DFT results

ScPtAg2 intermetallic (space group P4/mmm), under 10 GPa pressure / DFT-HSE06 / computed E_gap: 0.00 eV
CH3Cl (space group Cmc21) / HSE06+D3 / computed E_gap: 7.20 eV
ZrTiSnS6 (space group P3m1) / GW (G₀W₀@HSE06) / computed E_gap: 1.63 eV
MgZn2O3 (space group I-4m2), at 2 GPa / DD-RSH-CAM / computed E_gap: 4.75 eV [lab value: MgZn2O3 (alloy, P63mc): band gap = 3.99 eV (film, optical transmission)]
ordered Hg0.75Mg0.25S0.5Se0.5 (space group Cmm2) / DFT-HSE06 / computed E_gap: 0.99 eV
calcium tantalum oxide (CaTa2O6) (space group P4/mmm) / DFT-HSE06 / computed E_gap: 3.52 eV [lab value: CaTa2O6 (phase not stated): band gap = 4.0 eV]
Hf2Nb2C3N (space group Pmmm) / DFT-HSE06 / computed E_gap: 0.00 eV
ordered TiS0.4Se1.2Te0.4 (space group P3m1), -1% biaxial strain parallel to (0001) / r2SCAN+rVV10 / computed E_gap: 0.00 eV
stannite-type Cu2HgSiTe4, biaxially strained by +3% in the (110) plane, cell otherwise fixed / HISS+SOC / computed E_gap: 0.75 eV
Sc6TaO12 (space group R-3) / DFT-r2SCAN / computed E_gap: 0.00 eV
Na3PS4 (space group Pmn21), lattice parameters set to Ag3PS4 values / DFT (LDA) / computed E_gap: 2.12 eV [lab value: unstrained Na3PS4 (P-421c): band gap = 4.05 eV (powder, UV-vis diffuse reflectance)]
CdO (space group Fm-3m), +1.2% biaxial strain in the (001) plane / DFT-PBEsol / computed E_gap: 0.00 eV [lab value: CdO (Fm-3m): optical gap = 2.3 eV (undoped)]
ordered ZrCuGe0.5Si0.5Sb (space group P-4m2) / OFR2 / computed E_gap: 0.00 eV
palladium phosphide (Pd2P) (space group Fm-3m), lattice parameters set to Cu2P values / TPSS / computed E_gap: 0.00 eV
sodium lithium gallium fluoride (Na2LiGaF6) (space group Fm-3m) / DFT-HSE06 / computed E_gap: 8.40 eV
silver cadmium tin selenide (Ag2CdSnSe4) (space group I-42m) / B1WC / computed E_gap: 0.65 eV